First-principles data

| formula | symmetry | system | theory | remark | result | experiment |
|---|---|---|---|---|---|---|
| HfSiO₄ | C2 | under 4 GPa | optB88-vdW | - | CBM effective mass 1.16 m_0 | - |
| TaGeSi | I4mm | uniaxial [110] strain of +2%, laterally clamped | PBEsol | - | DOS(EF) 0.282 states/eV per atom; average vF 7.713 10⁵ m/s; energy difference ΔE with respect to the unstrained lattice 7.348 meV per atom; σ (uniaxial, tension positive) 7.482 GPa | - |
| HfSiN₂ | P6̄m2 | - | rSCAN | doubtful: it includes the strain energy of another functional's geometry | E_form -0.51 eV per atom | - |
| CoNiSi | F-43m | - | WC | doubtful: it includes the strain energy of another functional's geometry | E_form -0.07 eV per atom | - |
| Sr₂YSbO₆ | I4/m | - | PBE | - | E_form -2.69 eV per atom | - |
| PtSTe | F4̄3m | - | HSE06 | - | theoretical band gap 1.14 eV | - |
| sodium chromium oxide (NaCrO₂) | C2/m | +1.5% [001] uniaxial strain | PBEsol | - | hole effective mass (harmonic mean over directions) 2.337 m_0; highest spin moment of any atom 2.680 Bohr magnetons; energy difference ΔE with respect to the unstrained lattice 1.157 meV per atom; σ (uniaxial, tension positive) 2.704 GPa | - |
| cubic Laves phase Be₂Ta | - | - | r2SCAN+SOC | - | softest optical mode frequency at q = 0 (negative if unstable) 177.8 cm-1 | - |
| Ta₂PAsS₆ | Cm | - | PBE+D3(BJ) | - | electronic density of states near the Fermi level (within about 0.2 eV) 0.510 states/eV per atom | - |
| Al6NAs5 | P3m1 | - | LDA | doubtful: the gap is so narrow that the bands may be crossed or inverted | theoretical band gap 0.02 eV | - |
| 2H-WSSe | - | (0001) in-plane biaxial strain of +1% | GFN1-xTB (tight binding) | doubtful: it relaxed to a cell whose proportions differ from the given one's by over 8%; without LO-TO splitting | highest-frequency Γ mode without LO–TO splitting 415 cm-1 | WSSe (Janus 2H-type monolayer, P3m1): highest zone-centre phonon = 423 cm⁻¹ (monolayer, 10 K, Raman) |
| WNbS₂Te₂ | P3m1 | - | r²SCAN | - | DOS(EF) 0.789 states/eV per atom | - |
| WMoTe4 | P21/m | +2.4% uniaxial strain along [100] | PBE+D3(BJ) | doubtful: the average over energy may be far from the value at the Fermi level itself, and can even change the other way | electronic density of states near the Fermi level (within about 0.4 eV) 0.364 states/eV per atom | - |
| tin silicide (Sn₃Si₇) | R3m | (0001) in-plane biaxial strain of -2.4% | r²SCAN | - | perpendicular strain ε⊥ along the (0001) normal 1.052 % | - |
| BaSrScNbO₆ | P4/nmm | uniaxial [110] strain of -3.6%, laterally clamped | PET-OMAD-S (machine-learned potential) | - | energy difference ΔE with respect to the unstrained lattice 19.41 meV per atom; σ (uniaxial, tension positive) -13.66 GPa | - |
| lithium manganese sulfide (LiMnS₂) | R3̄m | (101̄0) in-plane biaxial strain of -0.75% | PET-OMat-S (machine-learned potential) | not the ground state | energy difference ΔE with respect to the unstrained lattice 0.310 meV per atom; direction-averaged in-plane stress σip (positive for tension) -0.355 GPa | - |